According to r2SCAN+rVV10, the Ta2MoCrN4 (11-20) surface [P-6m2] (5.7 Å thick layer) has a magnetic moment of 0.43 μ_B/atom.
At the HISS level, the SrHfP2 (11-20) surface [R3m] (5.7 Å thick layer) (remark: doubtful: it includes the strain energy of another functional's geometry) shows a specific surface energy of 1.22 J/m2.
At the HSE12 level, BaRhIrSn2 [I-4m2] shows a mean density of states in a window of roughly ±0.4 eV centred on EF of 0.252 states/eV per atom.
According to DFT (PBEsol), the hexagonal gadolinium oxysulphide (10-11) surface [P-3m1] (11.8 Å thick layer) has a calculated E_gap of 0.47 eV. As measured, bulk Gd2O2S (P-3m1) has an optical gap of 4.6 eV (roughly, at an unstated temperature).
At the hybrid DFT (HSE06) level, TaV2MoO6 [P1] (remark: doubtful) shows a calculated widest gap in the density of states around EF of 1.795 eV, a calculated energy gap between occupied and unoccupied states of 1.795 eV and a largest atomic spin magnetic moment of 2.472 μB.
At the DFT (r2SCAN) level, a neutral P interstitial in SrPd3P [C2/m] (30-atom cell) shows a maximum displacement of a host atom from its unrelaxed position of 1.384 Å.
At the DFT (r2SCAN) level, InGa4AlP6 [C2] shows a calculated widest gap in the density of states around EF of 1.874 eV and a calculated energy gap between occupied and unoccupied states of 1.874 eV.
According to GAM, substitutional Sn on the Al site (12-fold site) in Ir5Al6 [C2/m] (on 1 of 18 sublattice sites) (remark: doubtful: it includes the strain energy of another functional's geometry) has a substitutional energy of 0.92 eV.
According to vdW-DF3-opt2, Sc2CoP [Amm2] has a mean density of states in a window of roughly ±0.4 eV centred on EF of 0.697 states/eV per atom.
According to OFR2, K2LiCrF6 [Fm-3m] has a largest atomic spin magnetic moment of 2.791 μB.
According to DFT (r2SCAN), the (100) surface of YCu2Zn [Pnma] (3.4 Å film) has an E_vac − EF of 3.72 eV.
According to r2SCAN+SOC, the Mg2ScPd2 (10-10) surface [P-3m1] (11.7 Å thick layer) has an E_vac − EF of 3.85 eV.